crystal	space group	system	method	remark	result	experimental value
La₂PdCuO₆	R3̄	-	vdW-DF-C09	doubtful: it includes the strain energy of another functional's geometry	heat of formation -2.28 eV atom⁻¹	-
In₄Te₂SeS	R3m	under biaxial strain of +0.75% in the (0001) plane	r2SCAN+D4	-	calculated band-gap energy 0.52 eV	-
Cd4ZnS5	I-4m2	-	rSCAN	doubtful	extinction coefficient at 589 nm 0.273	-
MnNbO₃	R3̄c	ferromagnetic	HSE	-	net spin moment 0.80 μ_B/atom	-
Ca2AgAuAs2	P-6m2	-	r2SCAN-L	-	average DOS within approximately ±0.2 eV of the Fermi level 0.024 states/eV per atom	-
SbP	C2/m	P = 2 GPa	GGA-PBEsol	-	cell volume per atom 24.6 Å³ per atom	-
UO₂Br	Cmcm	under uniaxial strain of +1.6% in the [100] direction	MACE-MPA-0+D3(BJ) (machine-learned potential)	-	cell volume per atom 20.8 Å³ per atom	unstrained UO2Br (Cmcm): volume = 20.63 Å³/atom (diffraction)
NbAu₅	Cmmm	under biaxial strain of +2% in the (001) plane, other dimensions fixed	LDA	-	average DOS within approximately ±0.2 eV of the Fermi level 0.882 states/eV per atom	-
In₂Ga₂Al₃Sb₇	R3m	-	PET-MAD-S 1.6 (machine-learned potential)	-	arithmetic mean of the Voigt and Reuss shear moduli 24.63 GPa; polycrystalline Young's modulus (Hill) 62.91 GPa; elastic tensor component C11 83.83 GPa; elastic tensor component C12 30.55 GPa; elastic tensor component C13 25.55 GPa; elastic tensor component C33 92.71 GPa	-
Al₂GeS	I4̄2d	-	mBJ	doubtful	hole effective mass (harmonic mean over directions) 0.641 m_e	-
Pb6Se5Te	P-3m1	-	r²SCAN	-	cell length a 4.411 Å; length of lattice vector c 21.61 Å; mass density 8.051 g cm⁻³; average nearest-neighbour interatomic distance 3.107 Å	-
sinoite (Si₂N₂O)	-	+2.4% shear deformation between [100] and [010]	r²SCAN	-	electron effective mass 0.46 m_e	-
TiCoNi₂	P4/mmm	under biaxial strain of -1% in the (001) plane	GGA-PBEsol	-	cell length a 3.467 Å; length of lattice vector c 3.672 Å; mass density 8.433 g cm⁻³; average nearest-neighbour interatomic distance 2.452 Å; d_min(Ti–first shell) 2.452 Å; maximum distance from Ti to its first-shell neighbors 2.525 Å	-
K3TeO3F3	R3	-	r²SCAN	-	electron effective mass 0.77 m_e	-
Cu₂MoBr₆	R3̄	at the lattice parameters of Cu₂MoCl₆	SOGGA	-	average DOS within approximately ±0.2 eV of the Fermi level 0.407 states/eV per atom; near-EF spin polarization 99.72 %; maximum spin magnetic moment on a single atom 1.687 μB	-
Ca₂PdAu₃Cd₂	P3m1	at the lattice parameters of Ca₂PdAu₃In₂	GGA-PBEsol	-	bulk modulus K 77 GPa	-
CoRh₃As₄S₄	R3	-	r²SCAN	-	hole effective mass (harmonic mean over directions) 0.455 m_e	-
V2ZrPd4Ge2Si2	Immm	-	GGA-PBEsol	-	cell volume per atom 15.0 Å³ per atom	-
C₆H₃Cl₂NO₂	P2₁/m	P = 6 GPa	rVV10	without LO-TO splitting	maximum zone-center phonon frequency (no LO-TO splitting) 3205 1/cm	-
HfNiGe	P2₁/m	-	r²SCAN	-	mass density 11.40 g cm⁻³; average nearest-neighbour interatomic distance 2.515 Å; cell length a 6.401 Å; cell parameter along the b axis 3.865 Å; length of lattice vector c 10.95 Å; ∠(a, c) of the conventional cell 90.07 degrees	-
Mg₃ZnN₂O	P4/mmm	-	HSE	doubtful	hole effective mass (harmonic mean over directions) 1.091 m_e	-
In₃GaTeSe₂S	P2/m	+2.25% shear deformation between [100] and [010]	M06-SX	-	calculated Eg (direct) 1.330 eV	-
Co₂NiCu₄	P1	-	r²SCAN	-	calculated band-gap energy 0.00 eV	-
Ta5Mn	Cmmm	-1.5% biaxial strain in the (001) plane	r²SCAN	-	cell volume per atom 16.6 Å³ per atom	-